Simulation summary

formula, symmetry, case, theory, average volume per atom [Å3/atom], experiment
BiInTe, Pnma, -, r²SCAN+rVV10, 34.5, -
Ni2Sb, "P-3m1, #164", -, r²SCAN, 16.9, -
Li4MgO3, "Pbcn, #60", -, HSE06, 9.2, -
DyCu31O48, "R3, #146", -, r²SCAN+U, 9.6, -
Ga10O14S, C2/m, -, r²SCAN, 10.9, -
KNi2TiO3(AsO4), "R-3, #148", -, r²SCAN+U+rVV10, 12.7, -
Bi2MgO6, "P-31m, #162", -, r²SCAN+rVV10, 12.7, -
InGaTeO6, "P-31c, #163", spin-restricted, r²SCAN+rVV10, 10.8, -
BaY2SnOS, "P4/nmm, #129", -, r²SCAN+rVV10, 25.3, -
YScO2, "R-3m, #166", -, r²SCAN, 16.7, -
BaSrInTaO6, R3, -, r²SCAN, 13.9, -
NiSiP, "F-43m, #216", -, r²SCAN, 13.6, -
Bi3Ge5PoO15(BO3), "P1, #1", -, r²SCANh, 14.6, -
TiSnWO7, "P21/c, #14", -, r²SCAN+rVV10, 11.4, -
SrGa2O4, "Pnma, #62", -, r²SCAN, 11.0, SrGa2O4 (P21/c): volume = 14.42 Å³/atom (diffraction)
Rb2HfO3, "Cmcm, #63", -, r²SCAN, 19.3, -